Simulation summary

1T-VSe2 [P-3m1]; r2SCAN+rVV10; volume 21 Å³/atom
beta-ZrSi, spin polarization neglected; r²SCAN; volume 18 Å³/atom [observed: ZrSi (Cmcm): volume = 17.49 Å³/atom (diffraction)]